Computed values

formula & space group & system & functional & remark & result & expt. \\
\hline
Ga2F3 & C2/m, no. 12 & at 16 GPa & DFT (LDA) & - & electron effective mass m* 0.48 mₑ & - \\
wurtzite-stannite Cu2ZnSiS4 & - & - & DD-r2SCANH & - & onset of the high-absorption region (α ≥ 10/μm) 4.060 eV; reflectance R at λ = 589 nm 19.52 %; real refractive index (589 nm) 2.583; extinction coefficient at 589 nm 0.000; real refractive index (193 nm) 2.757; extinction coefficient at 193 nm 1.183 & - \\
KBaP & F-43m, no. 216 & - & DD-r2SCANH & - & computed electronic band gap 2.2 eV & - \\
Ag2CuSiS2Se2 & C2, no. 5 & - & DFT (r2SCAN) & - & computed electronic band gap 0.0 eV & - \\
cubic TaC & - & - & r2SCAN+rVV10 & - & volume 11 Å3/atom & volume = 11.04 Å³/atom (diffraction) \\
CuS & R3m, no. 160 & - & hybrid DFT (HSE06) & - & density of states within about 0.2 eV of the Fermi energy 0.600 states/eV per atom & - \\
FeMgIn3 & Pm-3m, no. 221 & - & DFT (PBEsol) & not the ground state; doubtful & enthalpy of formation 0.2 eV atom⁻¹ & - \\
Sc2FeVO6 & R3 & -2.4% biaxial strain in the (0001) plane & optB86b-vdW & - & net magnetic moment μ 0.5 μ_B/atom & - \\
TiMo3W2PtCu & Pm, no. 6 & - & hybrid DFT (HSE06) & - & computed electronic band gap 0.0 eV & - \\
RaAs2O6 & P-31m & +0.8% uniaxial strain along [1-100] & hybrid DFT (HSE06) & - & electron effective mass m* 0.40 mₑ & - \\
Al5N2Sb3 & Cm, no. 8 & constrained to the Ga5N2Sb3 lattice & DFT (PBEsol) & - & density of states within about 0.2 eV of the Fermi energy 0.159 states/eV per atom & - \\
PbFBr & Cmcm, no. 63 & P21/m starting geometry & rVV10 & - & enthalpy of formation -1.8 eV atom⁻¹ & - \\
SmHO2 & P21/m, no. 11 & - & DFT (r2SCAN) & - & volume 12 Å3/atom & - \\
Al4SnGeTe2 & I-4, no. 82 & ε_[110] = +1.2%, uniaxial & DFT (PBEsol) & - & direction-averaged hole mass m_h (harmonic mean) 0.183 mₑ; E_strain 0.845 meV atom⁻¹; σ (uniaxial, tension positive) 0.823 GPa & - \\
Sc3O & P6322 & - & MS0 & - & density of states within about 0.2 eV of the Fermi energy 1.221 states/eV per atom & - \\
Pt2RhAl3 & P4/mmm, no. 123 & - & hybrid DFT (HSE06) & doubtful: it includes the strain energy of another functional's geometry & enthalpy of formation -1.2 eV atom⁻¹ & - \\
TiAg8 & I4/mmm, no. 139 & - & HSE12 & - & net magnetic moment μ 0.2 μ_B/atom & - \\
TlSbTe2 & R3m, no. 160 & - & PBE0 & - & computed electronic band gap 1.2 eV & - \\
Ba4O3 & R-3m, no. 166 & at 1 GPa & MACE-MPA-0 (machine-learned potential) & - & volume 27 Å3/atom & - \\
GdCuSTe & R-3m & +1% uniaxial strain along [0001] & DFT (PBEsol) & - & unit-cell parameter a 4.364 Å; cell length c 33.68 Å; mass density 6.824 g cm⁻³; mean nearest-neighbour distance 2.645 Å; minimum first-shell distance around S 2.657 Å; longest S bond length in the first coordination shell 2.839 Å & - \\
VMo3Se7Te & P3m1, no. 156 & - & DFT (LDA) & - & density of states within about 0.4 eV of the Fermi energy 0.293 states/eV per atom & - \\
PtPd6Cd & P4/mmm & - & PET-OMat-S (machine-learned potential) & - & volume 16 Å3/atom & - \\
Lu3PBi2 & P-3m1, no. 164 & biaxially strained by -1.5% in the (0001) plane & DFT (r2SCAN) & - & perpendicular strain ε_⊥ along the (0001) normal 1.263 % & - \\
Si2GeO6 & C222 & - & HSE06@PBE & - & computed electronic band gap 6.7 eV & - \\